barium germanide BaGe [Cmcm] by PBE -> density 5.160 g/cm³, mean distance to the nearest neighbour 3.073 Å, lattice constant a 5.092 Å, lattice constant b 12.21 Å, lattice constant c 4.345 Å, mean distance from the Ba site to its 7 nearest neighbours 3.511 Å [observed: a = 5.057, b = 11.942, c = 4.299 Å (on the paper's own axes)]
In2AlSbAs2 [P3m1], +1.6% biaxial strain in the (0001) plane, other dimensions held by r2SCAN -> theoretical band gap 0.00 eV